Simulation summary

Calculations on the neutral sulfur vacancy (next to 3 Zr) in TiZrS4 [P-3m1, no. 164] (24-atom cell, chemical potentials of the pure elements) with LDA (remark: doubtful: it includes the strain energy of another functional's geometry) yield an energy of formation of 3.8 eV. With PBEsol, we obtain for RuPd2NiGe2 [P-4m2] an a-axis lattice constant of 3.633 Å, a lattice constant c of 6.412 Å, a density ρ of 10.16 g/cm³, an average nearest-neighbor distance of 2.426 Å and a shortest nearest-neighbor distance of 2.420 Å. Calculations on AlGaPSb [Pmm2, no. 25] with PBE yield an a-axis lattice constant of 4.138 Å, a b-axis length of 4.144 Å and a lattice constant c of 5.873 Å. Calculations on W3NbTa(110) surface [I4mm, no. 107] (4.6 Å thick) with PBEsol yield a work function of 4.6 eV. With WC, we obtain for AlGa4P4As(11-20) surface [R3m, no. 160] (7.8 Å thick) (remark: doubtful: it includes the strain energy of another functional's geometry) a surface energy per unit area of 0.8 J/m². With PBE, we obtain for CuAgCl2(11-20) surface [P3m1, no. 156] (7.9 Å thick) an average nearest-neighbor distance of 2.334 Å, a film thickness measured between the outermost atomic centers of 6.188 Å and a shortest nearest-neighbor distance of 2.223 Å. With PBE, we obtain for VBC [P-6m2] a theoretical bandgap of 0.0 eV. With PBEsol, we obtain for the neutral cadmium vacancy in CdNaP [P63mc, no. 186] (24-atom host supercell) a theoretical energy gap between occupied and unoccupied states of 0.000 eV. In the lab, SnSSe (alloy, P-3m1) shows a band gap of 1.59 eV (nanostructure, diffuse reflectance). With HSE06, we obtain for Janus SnSSe [P3m1, no. 156] a theoretical largest eigenvalue gap in the neighborhood of the Fermi level of 1.486 eV and a theoretical energy gap between occupied and unoccupied states of 1.486 eV. Calculations on nickel-site iron in NiO [R-3m, no. 166] (-3% (0001) epitaxial strain, dopant fraction 1/14) with PBE (remark: doubtful: the moment doesn't fit the electron count, so bands are partly filled on this k-mesh) yield a net spin magnetic moment per cell of 2.298 μ_B and a largest atomic spin magnetic moment of 3.461 μ_B. With revPBE, we obtain for Hf2CdCuO6 [R3, no. 146] (remark: doubtful: the run may have ended in a false, metastable or unconverged electronic or spin state) a mean density of states in a window of roughly ±0.4 eV centred on E_F of 0.412 states/eV per atom and a largest atomic spin magnetic moment of 0.000 μ_B. Calculations on an isolated sheet of SnZnS2 [R3m, no. 160] (4L) with PBE0@PBE (remark: doubtful) yield an electron affinity χ of 3.9 eV. Calculations on a neutral B vacancy (site 1 of 2) in BN [P-6m2] (48-atom cell, N-rich) with rev-vdW-DF2 yield an energy of formation of 7.3 eV. With PBE, we obtain for ZrHfO4(100) surface [Pmmn, no. 59] (7.2 Å thick) (remark: doubtful: it includes the strain energy of another functional's geometry) a surface energy per unit area of 1.0 J/m². Calculations on Mn2SbAs [P-6m2] with PBE yield a mean density of states in a window of roughly ±0.4 eV centred on E_F of 0.666 states/eV per atom, a near-E_F spin polarization of -15.29 % and a largest atomic spin magnetic moment of 3.031 μ_B. With MACE-MPA-0 (machine-learned potential), we obtain for B27 TiSi(001) surface (7.5 Å thick) a surface energy per unit area of 2.3 J/m².